DFT results

SnSi2 (space group I-4m2, no. 119), -2% biaxial strain in the (001) plane by GW (G₀W₀@r²SCAN) -> calculated band gap 0.7 eV
KZn2BO3Cl2 (space group R32, no. 155), +0.75% biaxial strain in the (0001) plane by DFT-PBEsol -> calculated band gap 3.8 eV; vs measured: unstrained KZn2BO3Cl2 (R32): optical gap 6.42 eV (UV absorption edge)